Within DFT (PBEsol), In3GaAs3Sb in R3m (remark: without LO-TO splitting) is found to have a maximum zone-center phonon frequency (no LO-TO splitting) of 244 cm-1. Within rVV10, ClH2I3La2 in P3m1 (at the lattice parameters of Y2H2ClI3) (remark: without LO-TO splitting) is found to have a maximum zone-center phonon frequency (no LO-TO splitting) of 1178 cm-1. Zn2SSe in P-4m2 (at 1.5 GPa) was studied in Stillinger-Weber (force field) (remark: without LO-TO splitting), where its maximum zone-center phonon frequency (no LO-TO splitting) equals 461 cm-1. ordered Ti0.25Hf0.25Zr0.5 in P4/mmm was studied in DFT (PBEsol) (remark: without LO-TO splitting), where its maximum zone-center phonon frequency (no LO-TO splitting) equals 194 cm-1. zinc-blende InSb in F-43m (+2.4% uniaxial strain along [110]) was studied in PET-MAD-S 1.6 (machine-learned potential) (remark: without LO-TO splitting), where its maximum zone-center phonon frequency (no LO-TO splitting) equals 175 cm-1. In experiments on unstrained InSb (zinc blende, F-43m), the highest zone-centre phonon is 180 cm⁻¹ (Raman spectroscopy). Within hybrid DFT (HSE06), Ag2Rb2SeTe in P-6m2 (-3% biaxial (10-10) strain at constant perpendicular cell length) (remark: without LO-TO splitting) is found to have a maximum zone-center phonon frequency (no LO-TO splitting) of 173 cm-1. NiO3Zr in R-3 (+1.5% isotropic strain within the (10-10) plane) was studied in DFT (r2SCAN) (remark: without LO-TO splitting), where its maximum zone-center phonon frequency (no LO-TO splitting) equals 653 cm-1. Within hybrid DFT (HSE06), ordered Cd0.75Zn0.25Te in Amm2 (remark: without LO-TO splitting) is found to have a maximum zone-center phonon frequency (no LO-TO splitting) of 159 cm-1. Within AM05, AuF6Na in R-3m (external pressure of 1.5 GPa) (remark: without LO-TO splitting) is found to have a maximum zone-center phonon frequency (no LO-TO splitting) of 604 cm-1. Within DFT-LDA, Sb2SeTe2 in Immm (remark: without LO-TO splitting) is found to have a maximum zone-center phonon frequency (no LO-TO splitting) of 155 cm-1. Measurements on Sb2SeTe2 (rhombohedral tetradymite-type, R-3m) find a highest zone-centre phonon of 168 cm⁻¹ (300 K, polarised micro-Raman). gamma-Ge3N4 in Fd-3m (at 10 GPa) was studied in r²SCAN+D3(BJ) (remark: without LO-TO splitting), where its maximum zone-center phonon frequency (no LO-TO splitting) equals 915 cm-1. When Ge3N4 (Fd-3m) at ambient pressure is measured, the highest zone-centre phonon is 854 cm⁻¹ (polycrystal, Raman). Within rigid-ion Morse (force field), MgGe4O9 in C2 (remark: without LO-TO splitting) is found to have a maximum zone-center phonon frequency (no LO-TO splitting) of 989 cm-1. AuCuRb2Te2 in C2/m was studied in SOGGA11 (remark: without LO-TO splitting), where its maximum zone-center phonon frequency (no LO-TO splitting) equals 252 cm-1. Within DFT (r2SCAN), AlNaSe2 in C2 (+2.4% strain along [010], no Poisson relaxation) (remark: without LO-TO splitting) is found to have a maximum zone-center phonon frequency (no LO-TO splitting) of 443 cm-1. ordered Mg0.2Cd0.8Te in I-4m2 was studied in DFT (r2SCAN) (remark: without LO-TO splitting), where its maximum zone-center phonon frequency (no LO-TO splitting) equals 267 cm-1. AgSc in Cmcm was studied in PET-OMAD-S (machine-learned potential) (remark: without LO-TO splitting), where its maximum zone-center phonon frequency (no LO-TO splitting) equals 202 cm-1. Cl6CsPbTl in P312 (+1% isotropic strain within the (11-20) plane) was studied in DFT (r2SCAN) (remark: without LO-TO splitting), where its maximum zone-center phonon frequency (no LO-TO splitting) equals 239 cm-1. Within DFT (PBEsol), Ag2InGaSeTe3 in P1 (at 2 GPa) (remark: without LO-TO splitting) is found to have a maximum zone-center phonon frequency (no LO-TO splitting) of 231 cm-1. Within rev-vdW-DF2, NbRuSi in P-6m2 (remark: without LO-TO splitting) is found to have a maximum zone-center phonon frequency (no LO-TO splitting) of 360 cm-1. CdSn3TeSSe2 in Amm2 (on the lattice of CdZn3TeSSe2) was studied in DFT (r2SCAN) (remark: without LO-TO splitting), where its maximum zone-center phonon frequency (no LO-TO splitting) equals 287 cm-1. FeGeK2Te4 in I-42m was studied in SevenNet-l3i5+D3(BJ) (machine-learned potential) (remark: without LO-TO splitting), where its maximum zone-center phonon frequency (no LO-TO splitting) equals 200 cm-1. Within WC, NW2 in R-3m (external pressure of 8 GPa) (remark: without LO-TO splitting) is found to have a maximum zone-center phonon frequency (no LO-TO splitting) of 655 cm-1. Ca2O8Sn3 in C2/m (-2% axial strain in the [010] direction) was studied in DFT (PBEsol) (remark: without LO-TO splitting), where its maximum zone-center phonon frequency (no LO-TO splitting) equals 615 cm-1. Within hybrid DFT (HSE06), Nb4W in I4/m (remark: doubtful: the k-mesh, or the interpolation on it, may be too coarse; without LO-TO splitting) is found to have a maximum zone-center phonon frequency (no LO-TO splitting) of 222 cm-1.